Simulation summary

rutile SnO2 (space group P4_2/mnm, tetragonal) by DFT-HSE06 -> calculated E_g^dir 2.93 eV, calculated band-gap energy (incl. SOC) 2.93 eV, mass density 6.94 g/cm^3, signed distance to the hull of all other phases (positive above) -458 meV atom⁻¹ [expt.: band gap 3.5 eV (rutile), band gap 3.5 eV (n-type electrode), density 6.8 g/cm³ (cassiterite (rutile type))]
LiMgAlH6 (space group P321, trigonal) by DFT-r2SCAN -> hole polaron level depth (ε_pol − E_VBM) 2.04 eV, STH binding energy 0.516 eV
Sc3IrO6 (space group R-3, rhombohedral), interstitial sodium by r2SCAN, against HSE06's band edges -> E_C − E_D 2.07 eV, E_A − E_V 1.80 eV, deepest defect energy level (above the VBM or below the CBM, whichever is closer) 1.81 eV
Cu2CdSiTeSe3 (001) surface (space group Cm, monoclinic) by DFT-r2SCAN -> surface energy σ 0.3 J m-2
HfSnO4 (space group I4_1/a, tetragonal) by r2SCAN+rVV10 -> formation energy -2.8 eV atom⁻¹
Ca6SnO8 (space group Fm-3m, cubic) by r2SCANh -> calculated energy gap 4.8 eV
Y2ZnS4 (space group Pnma, orthorhombic) by PBEsol, at the ground state's structure -> estimated depth of the Ce³⁺ 5d level below the conduction band edge 0.42 eV
Rb4SiS4 (space group P4_2/nmc, tetragonal) by r2SCAN+rVV10 -> net magnetization 0.0 Bohr magnetons per atom
NaAsS2 (space group P2_1/c, monoclinic) by r2SCAN+rVV10 -> average volume per atom 23 A^3/atom [expt.: volume 23.00 Å³/atom (diffraction)]
BaSn2P2 (space group R-3m) by r2SCAN+rVV10 -> formation energy -0.6 eV atom⁻¹
LaNb2Ge2 (space group I4/mmm, tetragonal) by RPBE (remark: −0.97 eV on another face) -> RPBE adsorption energy of N -1.17 eV
ZrMoAl (space group Cmcm, orthorhombic) by DFT-r2SCAN -> average volume per atom 18 A^3/atom
Cu7Ge (001) surface (space group P2_1/m, monoclinic) by DFT-r2SCAN -> surface energy σ 1.3 J m-2
Ga3Ti9N6H (space group P-31m), no spin by DFT-r2SCAN -> average volume per atom 11 A^3/atom
MgAl2GeN4 (space group Pmn2_1, orthorhombic) by DFT-HSE06 -> calculated E_g^dir 4.88 eV
Zn4SeS3 (11-20) surface (space group R3m, rhombohedral) by DFT-r2SCAN -> surface energy σ 0.5 J m-2
Nd2NiMnO6 (space group P21/c) by r2SCAN+U (remark: 4f levels left out) -> calculated E_g^dir 2.36 eV
Lu8Y7VO24 (010) surface (space group P-3m1, trigonal) by DFT-r2SCAN -> VBM depth below vacuum 2.7 eV
Y2MnFeO6 (space group P21/c) by r2SCAN+U -> bulk modulus B 179 GPa
Ba3AlAs3 (space group Cmce, orthorhombic) by DFT-r2SCAN -> formation energy -1.3 eV atom⁻¹
La5Ge2C2 (space group Pbam, orthorhombic) by r2SCAN+rVV10 -> mass density 6.30 g/cm^3, signed distance to the hull of all other phases (positive above) -26 meV atom⁻¹, cohesive energy 5.63 eV atom⁻¹, electronic DOS g(E_F) 0.17 per eV per atom
Sc5Ir3 (space group P63/mcm), (10-10) surface by DFT-r2SCAN -> surface energy σ 1.4 J m-2
ScTa2O6 (space group P321, trigonal) by DFT-r2SCAN -> formation energy -3.2 eV atom⁻¹
CaGd2Ni2Sn7 (151) surface (space group Cmmm, orthorhombic) by RPBE -> RPBE adsorption energy of H -0.07 eV
Zr4Zn2N (210) surface (space group Fd-3m, cubic) by r2SCAN+rVV10 -> surface energy σ 2.3 J m-2
TbOBr (space group P4/nmm, tetragonal) by DFT-HSE06 (remark: 4f levels left out) -> calculated E_g^dir 5.74 eV, calculated band-gap energy (incl. SOC) 5.61 eV
Fe5Pd7 (20-1) surface (space group C2/m, monoclinic) by DFT-r2SCAN -> electron work function 4.6 eV
PtCu2Zn (111) surface (space group P4/mmm, tetragonal) by DFT-r2SCAN -> surface energy σ 1.5 J m-2
Zn2MnGeO6 (space group R3) by r2SCAN+U -> net magnetization 0.3 Bohr magnetons per atom
LiNbO3-type MgTiO3 (01-15) surface (space group R3c, rhombohedral) by DFT-r2SCAN -> surface energy σ 1.7 J m-2
Sc5ZrC4 (space group C2/m, monoclinic) by DFT-r2SCAN -> mass density 3.84 g/cm^3, signed distance to the hull of all other phases (positive above) 51 meV atom⁻¹, cohesive energy 6.26 eV atom⁻¹, electronic DOS g(E_F) 0.10 per eV per atom
InSbSi2Te6 (space group R3, rhombohedral), temperature: 300, doping: 20 by DFT-r2SCAN -> complexity factor (n-type, 10²⁰ carriers/cm³, 300 K) 5.0, n-type power factor anisotropy at room temperature (best-axis peak over worst-axis value at the same doping) 11.0, p-type Fermi surface complexity factor N_v*K* at 10²⁰ cm⁻³ and 300 K 5.1, ratio of the maximum p-type power factor along the best axis to the worst-axis power factor at the same carrier concentration and 300 K 1.7